Formula; Space group; Case; Method; Result; experimental value
PdPt3Co4; No. 123; Ir_Pt defect (site 1 of 2), 16.7% Ir; PBEsol; "a-axis lattice constant 2.652 angstrom; c lattice constant 14.59 angstrom; average of the 12 shortest interatomic distances from the doping site 2.615 angstrom; lattice volume change on a per-atom basis -0.434 %"; -
Ga2CuBa8; No. 12; K_Ba defect (next to 1 Cu and 3 Ga), 6.25% K; r2SCAN; "a-axis lattice constant 21.20 angstrom; unit cell dimension b 5.684 angstrom; c lattice constant 8.090 angstrom; average of the 4 shortest interatomic distances from the doping site 3.710 angstrom; lattice volume change on a per-atom basis -0.012 %"; -
InAgSeTe; No. 160; As_Te defect, 1 in 7; r2SCAN; "a-axis lattice constant 4.442 angstrom; c lattice constant 21.61 angstrom; average of the 4 shortest interatomic distances from the doping site 2.498 angstrom; lattice volume change on a per-atom basis -1.809 %"; -
InPd2Sb; No. 14; -; r2SCAN; "a-axis lattice constant 7.892 angstrom; unit cell dimension b 6.377 angstrom; c lattice constant 6.209 angstrom; crystallographic density D_x 9.553 g/cm³; nearest-neighbor distance averaged over all atoms 2.667 angstrom; lattice angle β of the conventional cell 90.12 deg"; -
Ni3Co3Fe2; No. 115; -; PBEsol; "a-axis lattice constant 3.506 angstrom; c lattice constant 6.886 angstrom"; -
ZnSc6Te2; No. 189; -; r2SCAN; "a-axis lattice constant 7.753 angstrom; c lattice constant 3.859 angstrom; crystallographic density D_x 4.880 g/cm³; nearest-neighbor distance averaged over all atoms 2.889 angstrom; separation of the closest pair of atoms 2.712 angstrom"; -
Au3Cu; Pm-3m; Pd substituting for Cu, 1 in 8; r2SCAN; "a-axis lattice constant 4.019 angstrom; average of the 12 shortest interatomic distances from the doping site 2.871 angstrom; lattice volume change on a per-atom basis 0.550 %"; -
Rh3Ir4; No. 69; -; r2SCAN; "a-axis lattice constant 3.825 angstrom; unit cell dimension b 3.826 angstrom; c lattice constant 26.78 angstrom; crystallographic density D_x 18.26 g/cm³; nearest-neighbor distance averaged over all atoms 2.693 angstrom; Rh–neighbour distance averaged over the 12 closest atoms 2.711 angstrom"; -
In4Pd3Pt; No. 166; -; r2SCAN; "a-axis lattice constant 4.625 angstrom; c lattice constant 22.68 angstrom"; -
NiSe; P42/mnm; -; r2SCAN; "a-axis lattice constant 6.422 angstrom; c lattice constant 3.638 angstrom; crystallographic density D_x 6.094 g/cm³; nearest-neighbor distance averaged over all atoms 2.282 angstrom; separation of the closest pair of atoms 2.282 angstrom"; NiSe (phase not stated): density 7.2 g/cm³ (300 K)
HgCu2SiSTe3; No. 8; Sb_Te defect (site 1 of 2), 1 in 12; r2SCAN; "a-axis lattice constant 8.479 angstrom; unit cell dimension b 8.465 angstrom; c lattice constant 7.076 angstrom; average of the 4 shortest interatomic distances from the doping site 2.614 angstrom; lattice volume change on a per-atom basis -0.120 %"; -
MnFr2Cl4; No. 139; Br_Cl defect (next to 1 Mn), 1 in 16; HSE06; "a-axis lattice constant 5.230 angstrom; c lattice constant 17.45 angstrom; average distance from the dopant atom to the nearest neighboring atom 2.692 angstrom; lattice volume change on a per-atom basis 0.924 %"; -
SiO2; Pmma; -; HSE06; "a-axis lattice constant 5.237 angstrom; unit cell dimension b 7.500 angstrom; c lattice constant 8.089 angstrom"; -
Mg14MnBi; P-6m2; Cd substituting for Mg (next to 2 Bi and 10 Mg), 1 in 42; r2SCAN; "a-axis lattice constant 6.365 angstrom; c lattice constant 10.18 angstrom; average of the 12 shortest interatomic distances from the doping site 3.176 angstrom; lattice volume change on a per-atom basis -0.110 %"; -
Ag2S (silver sulfide); No. 63; Pt_Ag defect (6-fold site), 1 in 16; PBEsol; "a-axis lattice constant 4.497 angstrom; unit cell dimension b 7.403 angstrom; c lattice constant 7.189 angstrom; average of the 2 shortest interatomic distances from the doping site 2.274 angstrom; lattice volume change on a per-atom basis 2.512 %"; -
cotunnite HfO2; Pnma; W substituting for Hf, 1 in 8; r2SCAN; "a-axis lattice constant 5.526 angstrom; unit cell dimension b 3.316 angstrom; c lattice constant 6.526 angstrom; average of the 9 shortest interatomic distances from the doping site 2.314 angstrom; lattice volume change on a per-atom basis 0.567 %"; -
Be2PN3; No. 36; -; HSE06; "a-axis lattice constant 8.408 angstrom; unit cell dimension b 4.860 angstrom; c lattice constant 4.550 angstrom"; a = 8.461, b = 4.878, c = 4.569 Å (powder X-ray diffraction, on the paper's own axes)
15R-zinc sulfide; No. 160; Au_Zn defect (site 4 of 5), 1 in 15; r2SCAN; "a-axis lattice constant 3.808 angstrom; c lattice constant 47.16 angstrom; average of the 4 shortest interatomic distances from the doping site 2.454 angstrom; lattice volume change on a per-atom basis 0.831 %"; -
SnGe3O8; P2/m; -; r2SCAN; "a-axis lattice constant 4.485 angstrom; unit cell dimension b 2.958 angstrom; c lattice constant 9.020 angstrom"; -
ZrYHCl; No. 160; -; PBEsol; "a-axis lattice constant 3.478 angstrom; c lattice constant 21.82 angstrom; crystallographic density D_x 4.722 g/cm³; nearest-neighbor distance averaged over all atoms 2.428 angstrom; separation of the closest pair of atoms 2.087 angstrom"; -
Zn2Cd5STe6; No. 1; Sb_Te defect (site 6 of 6), 1 in 12; r2SCAN; "a-axis lattice constant 4.436 angstrom; unit cell dimension b 7.705 angstrom; c lattice constant 13.58 angstrom; average of the 4 shortest interatomic distances from the doping site 2.690 angstrom; lattice volume change on a per-atom basis -0.237 %"; -
SnV2O6; No. 162; -; r2SCAN; "a-axis lattice constant 4.886 angstrom; c lattice constant 4.519 angstrom; crystallographic density D_x 5.627 g/cm³; nearest-neighbor distance averaged over all atoms 1.935 angstrom; separation of the closest pair of atoms 1.917 angstrom"; -
CaAgF4; I41/a; -; r2SCAN; "a-axis lattice constant 5.736 angstrom; c lattice constant 9.991 angstrom; crystallographic density D_x 4.524 g/cm³; nearest-neighbor distance averaged over all atoms 2.135 angstrom; separation of the closest pair of atoms 2.102 angstrom"; -
AuLaAs; No. 194; Ag_Au defect, 1 in 8; r2SCAN; "a-axis lattice constant 4.409 angstrom; c lattice constant 8.535 angstrom; average of the 3 shortest interatomic distances from the doping site 2.533 angstrom; lattice volume change on a per-atom basis 0.062 %"; -
CdI2-type silicon disulfide; -; -; r2SCAN+rVV10; "a-axis lattice constant 3.281 angstrom; c lattice constant 5.890 angstrom"; -
ordered Hg0.6Zn0.4Te; No. 22; Cu_Zn defect, 1 in 6; r2SCAN; "a-axis lattice constant 6.332 angstrom; unit cell dimension b 6.334 angstrom; c lattice constant 32.12 angstrom; average of the 4 shortest interatomic distances from the doping site 2.584 angstrom; lattice volume change on a per-atom basis -1.052 %"; -
Nb4BaO6; No. 123; -; r2SCAN; "a-axis lattice constant 4.192 angstrom; c lattice constant 8.216 angstrom"; a = 4.182, c = 8.213 Å (X-ray diffraction)
Pt2B; No. 194; -; r2SCAN; "a-axis lattice constant 2.931 angstrom; c lattice constant 10.32 angstrom"; -
VSc2O5; No. 82; Ta_V defect (4-fold site), 1 in 5; r2SCAN; "a-axis lattice constant 7.790 angstrom; c lattice constant 14.60 angstrom; average of the 4 shortest interatomic distances from the doping site 1.855 angstrom; lattice volume change on a per-atom basis 0.808 %"; -
HfPd2In; P4/mmm; Mg substituting for In, under +1.6% of biaxial strain in the (001) plane (on the ordered crystal's own axes), 1 in 8; PBEsol; "a-axis lattice constant 3.401 angstrom; c lattice constant 6.201 angstrom; average of the 14 shortest interatomic distances from the doping site 3.062 angstrom; lattice volume change on a per-atom basis -0.099 %"; -
NbTa6N7; No. 38; -; r2SCAN; "a-axis lattice constant 2.884 angstrom; unit cell dimension b 20.57 angstrom; c lattice constant 5.090 angstrom"; -
rock-salt scandium monosulfide; No. 225; -; r2SCAN; a-axis lattice constant 5.208 angstrom; a = 5.192 Å (Guinier powder X-ray diffraction)